indium aluminum nitride InAl5N6 [No. 8], (100) in-plane biaxial strain of -1.2%; r²SCAN; atomic volume: 11.0 Å³/atom
ordered GeSe0.75S0.25 [No. 7]; rev-vdW-DF2; atomic volume: 22.9 Å³/atom
C2Si5 [No. 160]; GFN1-xTB (tight binding); atomic volume: 16.2 Å³/atom
Ta2NbN3 [P-6]; PET-OMat-S (machine-learned potential); atomic volume: 11.6 Å³/atom
WCu intermetallic [No. 123], (001) in-plane biaxial strain of -3%; rev-vdW-DF2; atomic volume: 13.7 Å³/atom
Y2PCl3 [No. 123], (100) in-plane biaxial strain of -3%; PET-MAD-S 1.6 (machine-learned potential); atomic volume: 25.7 Å³/atom
ordered Hf0.25Zr0.75O2 [No. 3]; SevenNet-0 (machine-learned potential); atomic volume: 12.8 Å³/atom
Mn2Pd intermetallic [No. 164]; PBE (remark: doubtful); atomic volume: 12.4 Å³/atom
vanadium molybdenum nitride VMoN2 [No. 164], uniaxial strain ε = +1% along [0001]; PBEsol; atomic volume: 9.2 Å³/atom
ZnGeO3 (zinc metagermanate) [No. 8]; PBE; atomic volume: 11.5 Å³/atom
In5GaTe2Se4 [No. 156]; PBE+D3(BJ); atomic volume: 30.3 Å³/atom
CdPbSTe [No. 160]; PET-OMAD-S (machine-learned potential); atomic volume: 26.1 Å³/atom
GeSi5C5Sn [No. 156], (0001) in-plane biaxial strain of +1%; PBE; atomic volume: 13.0 Å³/atom
FeCu3 intermetallic [No. 123], (001) in-plane biaxial strain of +2.4%; EAM (force field); atomic volume: 12.1 Å³/atom
SnC (tin carbide) [No. 194]; rev-vdW-DF2; atomic volume: 20.7 Å³/atom
GaP (gallium phosphide) [No. 166]; PBEsol; atomic volume: 20.2 Å³/atom; vs lab value: GaP (F-43m): volume 20.24 Å³/atom (diffraction)
Na3Cl2F [No. 139]; SevenNet-0+D3(BJ) (machine-learned potential); atomic volume: 19.1 Å³/atom
gallium vanadium carbide GaVC2 [No. 8], (001) in-plane biaxial strain of +3%; PET-OMAD-S (machine-learned potential); atomic volume: 12.2 Å³/atom
PdNi3 intermetallic [No. 12]; MACE-MPA-0 (machine-learned potential); atomic volume: 12.1 Å³/atom
magnesium lead titanium oxide MgPbTi2O6 [No. 107]; PBE+U; atomic volume: 13.8 Å³/atom
Al3AsSe3 [No. 160]; PBEsol; atomic volume: 22.2 Å³/atom
Co2Cu2Al [Imm2], -0.5% uniaxial strain along [100]; PET-OMat-S (machine-learned potential); atomic volume: 11.8 Å³/atom
lithium lanthanum tin oxide LiLaSn2O6 [No. 121]; PBEsol; atomic volume: 12.6 Å³/atom
RbBi2 [Fd-3m]; PBE; atomic volume: 38.2 Å³/atom
SrEuTi2O6 [I-42m]; MACE-MPA-0 (machine-learned potential); atomic volume: 12.2 Å³/atom
ordered Ta0.5Nb0.5Bi [No. 7]; PET-OMAD-S (machine-learned potential); atomic volume: 22.4 Å³/atom
ordered CuGa0.5Al0.5Se2 [No. 82], uniaxial strain ε = -0.5% along [001]; MACE-MPA-0 (machine-learned potential); atomic volume: 22.4 Å³/atom
Dy4Zr5Ni2As4 [P4/mbm]; PBE; atomic volume: 20.8 Å³/atom
lead titanium tin oxide Pb3Ti2SnO9 [No. 8], uniaxial strain ε = -1% along [001]; MACE-MPA-0 (machine-learned potential); atomic volume: 14.7 Å³/atom
strontium manganese antimonide SrMnSb2 [No. 119], 8 GPa; r²SCAN; atomic volume: 24.6 Å³/atom
NbAl2 intermetallic [No. 139], 9 GPa; PBEsol; atomic volume: 15.2 Å³/atom
barium titanium tantalum oxide Ba2TiTaO6 [No. 123]; AM05; atomic volume: 13.1 Å³/atom